Calculated properties

Formula; Space group; Case; Method; Result; observed
TaCo₂B₂; I4/mmm; -1.5% biaxial strain in the (110) plane; r2SCAN; "lattice constant a 3.342 Å; lattice constant c 8.295 Å; density 11.49 g/cm³; mean distance to the nearest neighbour 2.040 Å; shortest distance from Ta to its first shell of neighbours 2.504 Å; longest distance from Ta to its first shell of neighbours 2.663 Å"; -
ZrTiGe₂O₈; Immm; at 5 GPa; r2SCAN; "lattice constant a 5.928 Å; lattice constant b 6.393 Å; lattice constant c 6.518 Å; density 5.544 g/cm³; mean distance to the nearest neighbour 1.909 Å"; -
Cu₂Ga₂SSe₃; C2; -; PBEsol; "lattice constant a 12.20 Å; lattice constant b 5.502 Å; lattice constant c 5.488 Å; density 5.392 g/cm³; mean distance to the nearest neighbour 2.317 Å; β of the conventional cell 116.4 °"; -
RhPdCuAl; F-43m; +3% biaxial strain in the (111) plane; r2SCAN; "lattice constant a 6.040 Å; density 9.054 g/cm³; mean distance to the nearest neighbour 2.524 Å; shortest distance from Cu to its first shell of neighbours 2.543 Å; longest distance from Cu to its first shell of neighbours 2.639 Å; strain normal to the (111) plane -1.861 %"; -
V₂CuS₄; Imm2; at 5 GPa; r2SCAN; "lattice constant a 3.131 Å; lattice constant b 14.04 Å; lattice constant c 5.433 Å; density 4.084 g/cm³; mean distance to the nearest neighbour 2.217 Å; shortest distance from S to its first shell of neighbours 2.089 Å"; V2CuS4 (spinel, Fd-3m) at ambient pressure: density = 4.12 g/cm³ (X-ray density)
In₄AlGaN₆; Pm; -; HSE06; "lattice constant a 5.892 Å; lattice constant b 3.381 Å; lattice constant c 8.316 Å; density 6.415 g/cm³; mean distance to the nearest neighbour 2.014 Å; β of the conventional cell 90.27 °"; -
Sn₂Si₃; R3m; -; r2SCAN; "lattice constant a 4.174 Å; lattice constant c 51.14 Å; density 4.154 g/cm³; mean distance to the nearest neighbour 2.476 Å; mean distance from Si to its 4 nearest neighbours 2.522 Å"; -
Li₄BaAs₂; R-3m; -; r2SCAN; "lattice constant a 4.459 Å; lattice constant c 25.06 Å; density 3.636 g/cm³; mean distance to the nearest neighbour 2.717 Å"; -
molybdenum(VI) oxide-II; -; +1.5% biaxial strain in the (001) plane; r2SCAN+rVV10; "lattice constant a 3.964 Å; lattice constant b 3.731 Å; lattice constant c 6.946 Å; density 4.795 g/cm³; mean distance to the nearest neighbour 1.759 Å; shortest distance from O to its first shell of neighbours 1.671 Å"; "MoO3 (P21/m): a = 3.954, b = 3.687, c = 7.095 Å (on the paper's own axes); unstrained MoO3 (orthorhombic, Pnma): density = 4.6 g/cm³"
In₄BAs₂PSb₂; Cm; -2.4% biaxial strain in the (001) plane; r2SCAN; "lattice constant a 13.71 Å; lattice constant b 4.103 Å; lattice constant c 10.38 Å; density 5.710 g/cm³; mean distance to the nearest neighbour 2.419 Å; shortest distance from In to its first shell of neighbours 2.528 Å"; -
YSc₂In₃Se₆; C2/m; -; r2SCAN; "lattice constant a 6.926 Å; lattice constant b 11.98 Å; lattice constant c 8.008 Å; density 5.203 g/cm³; mean distance to the nearest neighbour 2.863 Å; β of the conventional cell 106.7 °"; -
Ti2NbAl5; Pmmm; -; r2SCAN; "lattice constant a 3.881 Å; lattice constant b 4.032 Å; lattice constant c 8.146 Å; density 4.215 g/cm³; mean distance to the nearest neighbour 2.757 Å"; -